DFT (PBEsol) run on TaNbN (No. 129) finished: lattice parameter a = 3.122 angstrom, lattice constant c = 7.911 angstrom, crystallographic density Dx = 12.39 g/cc, ⟨dNN⟩ = 2.202 angstrom, shortest Nb nearest-neighbour distance = 2.206 angstrom, longest Nb bond length in the first coordination shell = 2.206 angstrom
DFT (PBEsol) run on Rb₃Bi₂ (No. 15) finished: D(E) averaged from about 0.2 eV below to about 0.2 eV above EF = 0.935 states/eV per atom
vdW-DF-C09 run on HgZnSSe (P3m1), -0.5% biaxial strain in the (11-20) plane finished: cell volume per atom = 24 Å3/atom
DFT (PBEsol) run on 4H-SiC (P63mc), +3.6% shear strain between [11-20] and [1-100] (remark: without LO-TO splitting) finished: highest Γ-point phonon frequency = 906 cm⁻¹; vs experimental value: unstrained SiC (3-layer polytype, F-43m): highest zone-centre phonon = 795 cm⁻¹ (Raman)
WC run on lutetium(III) chloride (No. 176) (remark: doubtful: it includes the strain energy of another functional's geometry) finished: formation energy = -2.2 eV atom⁻¹; vs experimental value: LuCl3 (C2/m): formation enthalpy = -226 kcal/mol (298 K, critical evaluation of experiments)
PBE+D3(BJ) run on In3TeSeS (Cm), -1% biaxial strain in the (100) plane finished: cell volume per atom = 30 Å3/atom
DFT (LDA) run on Sr₂HfFeO₆ (No. 225) finished: cell volume per atom = 12 Å3/atom
SevenNet-l3i5+D3(BJ) (machine-learned potential) run on Hf₂SnSiO₈ (No. 119) finished: G_VRH = 68.80 GPa, polycrystalline Young's modulus (Hill) = 185.4 GPa, elastic stiffness c11 = 345.8 GPa, elastic stiffness c12 = 91.43 GPa, elastic stiffness c13 = 133.7 GPa, elastic stiffness c33 = 431.7 GPa